Crystal, Symmetry, Case, Method, Calculated energy band gap [eV], measured
Al7As4Sb3, No. 146, +2.4% uniaxial deformation along [0001], rVV10, 1.00, "Al7As4Sb3 (alloy, F-43m): band gap 1.64 eV (film, photocurrent spectrum)"
Li2MgNi3H9, No. 164, -, N12-SX, 0.00, -